HfNi₁₂Zn₃ in Im3̄m, No. 229 by DFT (r2SCAN) → volume 11.4 Å³ per atom
(1 0 3)-oriented Pr₃Mo₂N₆ surface in I4/mmm, No. 139 by DFT (r2SCAN) → surface energy 1.35 J/m²
scheelite CaWO₄ by r²SCAN+U → shear modulus 38 GPa, Young's modulus 99 GPa [experimental value: shear modulus 37 GPa, Young's modulus 96 GPa]
Sc3NbPd12 in Im-3m, spin-orbit: if heavy by DFT (r2SCAN) → phonon-limited resistivity at 300 K along the best direction in r2SCAN, with any correction for spin-orbit coupling 11.39 μΩ cm, ratio of the highest to the lowest resistivity by direction in r2SCAN, with any correction for spin-orbit coupling 1.00, phonon-limited resistivity at 77 K by Ziman's formula in r2SCAN, with any correction for spin-orbit coupling 1.61 μΩ cm, rise of the phonon-limited resistivity with temperature at 300 K 0.367 % per K, Drude lifetime of the electrons at 300 K in r2SCAN, with any correction for spin-orbit coupling 47.2 fs, plasma energy in r2SCAN, with any correction for spin-orbit coupling 3.02 eV
orthorhombic Cu₂ZnSiS₄ by AMSET without the carriers' screening of phonons (r²SCAN's bands fitted to HSE06's, with spin-orbit coupling) → share of polar phonons in the pure crystal's scattering of holes at 600 K 97 %, ratio of the best axis's peak power factor with holes at 600 K by AMSET to the worst axis's at that doping 3.0, peak power factor with holes at 600 K by AMSET along the best axis 13.6 μW/(cm K²), conductivity with 10¹⁹ holes per cm³ at 600 K by AMSET 13 S/cm, mobility with 10¹⁹ holes per cm³ at 600 K by AMSET 8 cm²/(V s)
MgInAlSe₄ in I4̄, No. 82 by r²SCAN+rVV10 → net moment 0.00 μB per atom
(2 0 1)-oriented InSbSe surface in Pnma, No. 62 by r²SCAN+rVV10 (remark: may be polar) → surface energy 0.60 J/m²
KTaOBr₄ in C2, No. 5 by DFT (r2SCAN) → shear modulus 10 GPa, Young's modulus 24 GPa
Sr₂W₂N₅ in Ima2, No. 46 by DFT (r2SCAN) → energy of formation -0.92 eV per atom
ordered Mg₀.₅Zn₀.₅Te₀.₅Se₀.₅ in P3m1, No. 156, temperature: 900, bands: hse06, carriers: electrons, doping: 19 by AMSET without the carriers' screening of phonons (r²SCAN's bands fitted to HSE06's, with spin-orbit coupling) → mobility of electrons at 900 K by AMSET 62 cm²/(V s), mobility of electrons at 900 K by AMSET along the second-best axis 57 cm²/(V s), share of polar phonons in the pure crystal's scattering of electrons at 900 K 95 %, rate at which polar phonons scatter electrons in the pure crystal at 900 K 134.3 per ps, mobility with 10¹⁹ electrons per cm³ at 900 K by AMSET 51 cm²/(V s), conductivity with 10¹⁹ electrons per cm³ at 900 K by AMSET 82 S/cm
half-Heusler MgAuSn in F-43m by r²SCAN, for the best-conducting or the mean polarisation → energy of the lowest plasmon for the best-conducting or the mean polarisation 2.13 eV
Sc₂ZnGe₂ in P4/mbm, No. 127 by r²SCAN, with independent particles → film's extinction coefficient k at 365 nm 2.72, film's refractive index n at 365 nm 2.68
Na₂Sb₄O₇ in C2/c, No. 15 by r²SCANh → net moment 0.00 μB per atom
TlIn5S6 in P21/m by derived from AMSET without the carriers' screening of phonons (r²SCAN's bands fitted to HSE06's, with spin-orbit coupling), and from the phonons' Boltzmann equation (r²SCAN+rVV10) → peak figure of merit with holes at 600 K for the lattice scaled from 300 K 0.352
BiInO₄ in P2/c, No. 13 by DFT (r2SCAN) → bulk modulus 146 GPa
In3GaTi2O10 in P21 by Meep, on r²SCAN+U with the gap of HSE06 → wire-grid extinction ratio at 248 nm 18.1 dB, wire-grid transmittance at 248 nm 51 %
Ti₂ZnN in Cmcm, No. 63 by r²SCAN+rVV10 → ratio of the second-greatest to the greatest of the three principal plasma energies 0.72, share of sunlight that a flat surface absorbs 45 %, transmittance of daylight through a film 10 nm thick 23 %, plasmonic quality −ε1/ε2 at 633 nm 0.00, reflectance at 633 nm 52 %, contrast of the reflectance between polarisations at 633 nm 1 points
Rb2SnO2 in P212121 by r²SCAN+rVV10 → volume 23.6 Å³ per atom [experimental value: volume 24.10 Å³/atom (diffraction)]
ordered CdSiAs₀.₅P₁.₅ in C2, No. 5 by DFT (r2SCAN) → lattice thermal conductivity along a at 300 K by the Boltzmann equation in r2SCAN 9.93 W/(m K), lattice thermal conductivity along b at 300 K by the Boltzmann equation in r2SCAN 10.00 W/(m K), lattice thermal conductivity along c at 300 K by the Boltzmann equation in r2SCAN 10.54 W/(m K), free path beyond which half of the heat is carried at 300 K by the Boltzmann equation in r2SCAN 368.2 nm, mean lattice thermal conductivity with one isotope of each element at 300 K by the Boltzmann equation in r2SCAN 10.29 W/(m K), share of the heat-carrying phonons' scattering that is by four-phonon collisions at 300 K by the Boltzmann equation in r2SCAN 9.0 %
(2 0 1̄)-oriented Sc₃CuGe₃ surface in C2/m, No. 12 by DFT (r2SCAN) → surface energy 1.05 J/m²
Ca2GeO4 in Pnma by AMSET without the carriers' screening of phonons (r²SCAN's bands fitted to HSE06's, with spin-orbit coupling) → mobility of electrons at 900 K by AMSET 6 cm²/(V s), peak power factor with electrons at 900 K by AMSET 2.0 μW/(cm K²), Seebeck coefficient with 10¹⁹ electrons per cm³ at 900 K by AMSET -323 μV/K, peak figure of merit with electrons at 900 K for an assumed lattice 0.15, mobility of electrons at 900 K by AMSET along the second-best axis 6 cm²/(V s), rate at which polar phonons scatter electrons in the pure crystal at 900 K 555.9 per ps
Gd₃FeO₆ in Cmc2₁, No. 36 by DFT (r2SCAN) (remark: the magnetic order is undecided) → largest atomic moment 6.87 μB, magnetisation 0.76 T, lead of parallel spins over the best other order -15 meV per magnetic atom
NiIrSi in F-43m by phonons alone in PBEsol, at 300 K → mean free path of electrons at 300 K 20.2 nm
K₂NaCl₃ in P3̄m1, No. 164 by hybrid DFT (HSE06) → net moment 0.00 μB per atom
Ba3GeO in Pnma by r²SCAN+rVV10 → bulk modulus 42 GPa
Th₅Ge₄Te in Immm, No. 71 by r²SCAN+rVV10 → energy of formation -1.01 eV per atom
Bi₃Te₂ in R3̄m, No. 166 by r²SCAN+rVV10 → energy of formation -0.12 eV per atom
Cu₂ZnSiTeS₃ in Cm, No. 8 by hybrid DFT (HSE06) → theoretical least direct gap 1.90 eV, theoretical band gap with spin-orbit coupling 1.84 eV
stannite-type Cu₂CdSnSe₄ by DFT (r2SCAN) → net moment 0.00 μB per atom
ordered Mg₀.₅Zn₀.₅S in P4̄m2, No. 115 by r²SCAN+rVV10 → volume 20.9 Å³ per atom
GeTe₂ in P3̄m1, No. 164 by Meep, on r²SCAN → wire-grid extinction ratio at 365 nm 23.0 dB, wire-grid transmittance at 365 nm 72 %
LiNi3AlO5 in C2/m by r²SCAN+U → theoretical band gap 3.36 eV